hexagonal Tl2Ba (P63/mmc), ε_biax = +1% in the (0001) plane; GGA-PBE (remark: doubtful); DOS near EF (about ±0.2 eV) 0.181 states/eV per atom
8H-SiC (P63mc), -1.6% [1-100] uniaxial strain; Tersoff (force field); volume 10.0 Å³ per atom; vs measured: unstrained SiC (8-layer polytype, P63mc): volume 10.34 Å³/atom (diffraction)
TiSiO4 (P2), +3% uniaxial strain along [001]; rigid-ion Morse (force field); strain energy 2.687 meV atom⁻¹; uniaxial stress (+ tensile, − compressive) 1.965 GPa
CuBiBr4 (R-3m); PET-MAD-S 1.6 (machine-learned potential); heat of formation -0.52 eV/atom